Computed values

K2PdO2 (Cmc2_1, orthorhombic) was studied in r2SCAN0, where its computed band gap equals 4.45 eV.
NbNi2Ga (Immm) was studied in DFT (PBEsol), where its density of states within about 0.4 eV of the Fermi level equals 0.672 states/eV per atom.
Si3CSn2 (Imm2, orthorhombic) was studied in DFT (r2SCAN), where its density of states within about 0.4 eV of the Fermi level equals 0.188 states/eV per atom and its highest zone-centre vibration of the computed cell equals 499.9 cm⁻¹.
Within DFT (PBEsol), Ba3Sr3O2S4 (Cm, monoclinic) is found to have a hole mass (harmonic mean over directions) of 0.679 m_e, a shear modulus (Hill average) of 21.79 GPa, a Young's modulus (Hill average) of 57.27 GPa, a highest zone-centre vibration of the computed cell of 321.1 cm⁻¹, an energy of mixing from Ba3OS2 and Sr3OS2 in the P-3m1 structure of 17.36 meV/atom and a Poisson's ratio (Hill average) of 0.314.
SnGe (P63mc) was studied in TM (remark: doubtful: the cell isn't fully relaxed), where its density of states within about 0.2 eV of the Fermi level equals 0.027 states/eV per atom.
Within evGW0@r2SCAN, K2PtS2 (Cmc2_1, orthorhombic) (at 3 GPa) is found to have a computed smallest direct gap of 3.529 eV.
Within optB88-vdW, W2Mo2S7Se (P3m1, trigonal) (ε_biax = +0.75% in the (0001) plane) is found to have a computed smallest direct gap of 1.169 eV.
Within hybrid DFT (HSE06), Cs2TeN2 (R-3m, rhombohedral) is found to have a computed band gap of 2.30 eV.
Within DFT (r2SCAN), Ag2BiGaSe4 (I-4, tetragonal) is found to have a formation energy of -0.35 eV per atom.
Within PET-MAD-S 1.6 (machine-learned potential), NaLiSn2I6 (R3, rhombohedral) is found to have a shear modulus (Hill average) of 6.95 GPa, a Young's modulus (Hill average) of 17.97 GPa, an elastic constant C11 of 21.26 GPa, an elastic constant C12 of 9.82 GPa, an elastic constant C13 of 11.06 GPa and an elastic constant C33 of 24.74 GPa.
Within LDA+SOC, TaNbMo2C2 (P3m1) is found to have a density of states within about 0.2 eV of the Fermi level of 0.369 states/eV per atom.
Within DFT (r2SCAN), Al3PSb2 (I-4m2) (-3% biaxial strain in the (001) plane) is found to have a volume of 25.4 Å³ per atom.
Bi2O2Te (I4/mmm, tetragonal) ((001)-plane biaxial strain: +1.6%, cell clamped out of plane) was studied in MACE-MPA-0 (machine-learned potential), where its lowest optical phonon at the zone centre (negative if imaginary) equals -26.39 cm⁻¹.
Within MACE-MPA-0 (machine-learned potential), YAlSbAsO8 (I-4m2, tetragonal) is found to have a lowest optical phonon at the zone centre (negative if imaginary) of -208.1 cm⁻¹.
GaAl2P3 (P31m, trigonal) was studied in GFN1-xTB (tight binding), where its volume equals 21.8 Å³ per atom.
Measurements on unstrained Ta2O5 (Pmmm) find a volume of 12.73 Å³/atom (diffraction). Ta2O5 (C2/m) (+2% biaxial strain in the (100) plane) was studied in SevenNet-0 (machine-learned potential) (remark: doubtful: it relaxed to a cell whose proportions differ from the given one's by over 8%), where its volume equals 19.4 Å³ per atom.